Computed values

Task: estimate the RPBE result for the (001) surface plane of orthorhombic intermetallic MgAg6Zn6 [Immm, orthorhombic] (remark: relaxed again to a volume 8% larger than its try's).
Answer: adsorption energy of O by RPBE 0.59 eV

Q: What does OFR2 give for monoclinic vanadium chromium carbide V3CrC [C2/m, monoclinic]?
A: The net moment is 0.0 μB per atom.

Task: estimate the r²SCAN result for Na2Zn3 [Immm].
Answer: shear modulus 18 GPa and Young's modulus 45 GPa

As measured, Zn2GeO4 (R-3) has a static permittivity of 7.02 (polycrystal, infrared dispersion analysis).
Q: What does HSE06 give for rhombohedral zinc germanate?
A: The static permittivity is 7.

Q: What does r2SCAN, against HSE06's band edges give for H at an interstitial site in rhombohedral calcium magnesium titanium oxide CaMgTi2O6 [R3, rhombohedral]?
A: The defect's donor level, below the conduction-band bottom is 1.19 eV, the defect's deepest level, from the nearer band edge is 1.19 eV and the formation energy of interstitial H⁺ at the valence-band top, from H2 gas is -2.18 eV.

Task: estimate the r2SCAN+rVV10, with faces that a learned potential relaxed and DFT didn't result for T′-La2CuO4 [I4/mmm].
Answer: formation energy of a 5 nm particle, from slabs that a learned potential relaxed and DFT didn't -2.794 eV per atom

Q: What does r²SCAN give for the (11-21) surface of ScFeGe [P-62m] (remark: on the FeGe side of (11−21), next to Fe and Sc)?
A: The barrier to splitting adsorbed CH4 in r2SCAN is 0.77 eV, the barrier to splitting gaseous CH4 in r2SCAN is 0.487 eV, the energy of CH4's fragments side by side in r2SCAN is -1.45 eV and the transition-state energy for splitting CH4 in r2SCAN is 0.49 eV.

Task: estimate the r2SCAN+rVV10 result for orthorhombic yttrium indium selenide Y3InSe6 [Cmc21, orthorhombic].
Answer: computed band gap 1.8 eV

Task: estimate the r²SCAN result for a dilute Pt solute in CoIr8 [I4/mmm].
Answer: heat of solution of Pt 0.03 eV, heat of solution of Pt at saturation 0.50 eV and change of volume by one atom of Pt 4.1 Å³

Q: What does HSE06 give for monoclinic Ti7GeO16 [Pc, monoclinic]?
A: The computed band gap with spin-orbit coupling is 3.86 eV.

Q: What does r2SCAN+rVV10 give for monoclinic WGa15Ge4Sb8Te4 [Cm, monoclinic]?
A: The net moment is 0.0 μB per atom.

Task: estimate the r2SCAN+rVV10 result for the (130) surface plane of orthorhombic intermetallic Y3Pd2Ag3 [Cmcm, orthorhombic].
Answer: surface energy 1.4 J/m²